DFT results

ZrRuSi (space group P-62m) (+2% biaxial strain in the (11-20) plane) was studied in r2SCAN meta-GGA, where its atomic volume equals 16.3 Å³/atom. When unstrained ZrRuSi (P-62m) is measured, the volume is 15.78 Å³/atom (diffraction). Bi2S3 (space group R-3m) was studied in PET-OMat-S+D3(BJ) (machine-learned potential), where its compression modulus equals 36 GPa. Measurements on Bi2S3 (Pnma) find a bulk modulus of 36.6 GPa (pressure-volume equation of state). TaSbS₅ (space group Pm) was studied in GGA-PBE (remark: doubtful), where its CBM effective mass equals 1.23 m0. ordered PbZr₀.₅Ti₀.₅O₃ (space group P4/mmm) was studied in MACE-MPA-0+D3(BJ) (machine-learned potential) (remark: without LO-TO splitting), where its highest phonon wavenumber at q = 0 (without LO–TO splitting) equals 738 cm-1.